Calculated properties

When RuAs4 (P21/c) is calculated with Boltzmann equation in r2SCAN, the r2SCAN coherence fraction κ_C/(κ_P + κ_C) at room temperature is 2.14 %, the lattice thermal conductivity anisotropy ratio κ_max/κ_min at room temperature (BTE, r2SCAN) is 1.23, the lowest principal lattice thermal conductivity at room temperature from the phonon Boltzmann equation with r2SCAN force constants is 11.00 W m-1 K-1, the mean fractional phonon linewidth ⟨Γ/ω⟩ at room temperature from r²SCAN is 0.3 % and the directionally averaged lattice thermal conductivity κ_L at room temperature from the r2SCAN phonon BTE is 12.47 W m-1 K-1.
We ran r2SCANh on orthorhombic CdCu2GeS4 and found that its V/N is 19.8 Å^3/atom. As measured, CdCu2GeS4 (Pmn21) has a volume of 19.85 Å³/atom (diffraction).
We ran r2SCAN on Cr2ZnO4 (Fd-3m) and found that its magnetic moment is 0.00 μB per atom.
When Ca3WO6 (R-3) (element: O) is calculated with harmonic phonons in HSE06 (as a correction to r2SCAN's), the 1D u_rms (O, 0 K, HSE06) is 0.056 Å and the 1D u_rms (O, 298 K, HSE06) is 0.082 Å.
We ran r2SCAN on PdNi4Hf (F-43m) and found that its magnetic moment is 0.20 μB per atom.
We ran r2SCAN on Zn4Cu4Sr3 (Immm) and found that its clean-limit coherence length (r2SCAN) is 1627 nm, its London magnetic penetration depth of the defect-free crystal from r2SCAN is 49 nm, its twice the first moment of the Eliashberg function α²F(ω) is 66.6 meV² and its ω_log (r2SCAN) is 9.0 meV.
We ran r2SCAN+rVV10 on RuNiP6 (C2/m) and found that its crystallographic density D_x is 4.66 g/cm3, its decomposition energy (negative if stable) is 36 meV/atom, its cohesive energy E_c is 4.58 eV per atom and its density of states at the Fermi energy is 0.07 per eV per atom.
When AlW3V4 (Pmmm) is calculated with r2SCAN, the hyperbolic window width ΔE is 0.00 eV, the C* (CIE L*C*h) is 5, the lightness in CIE L*a*b* colour space is 80, the red–green coordinate a* is 0.00, the b* is 5 and the lowest principal plasma energy is 2.84 eV.
We ran HSE06 on Cr2CoO4 spinel (temperature: 300) and found that its four-phonon scattering fraction for heat-carrying phonons at room temperature (BTE, HSE06) is 3.1 % and its phonon mean free path at 50% cumulative lattice thermal conductivity at room temperature (BTE, HSE06) is 210.2 nm.
When In3Pd2K (Cmcm) is calculated with r2SCAN, the clean-limit λ_L (r2SCAN, SOC-corrected where applicable) is 56 nm, the ξ_clean (r²SCAN, incl. spin-orbit coupling correction, if any) is 2669 nm, the twice the first moment of the Eliashberg function α²F(ω) is 48.4 meV² and the logarithmic moment ω_log of the Eliashberg spectral function at the r2SCAN level, after any spin-orbit correction is 8.7 meV.
When δ′-Ti2N is calculated with r2SCAN, the direction-averaged CLTE at room temperature (full QHA with r2SCAN) is 5.1 ppm/K and the r²SCAN fraction of the positive part of CTE(300 K) compensated by modes with γ_i < 0 is 1 %.
We ran r2SCAN with the gap of HSE06, with independent particles on ordered Ba0.2Sr0.8TiO3 (P4/mmm) and found that its largest principal static electronic refractive index n(0) is 2.24 and its Wemple–DiDomenico oscillator energy is 7.2 eV.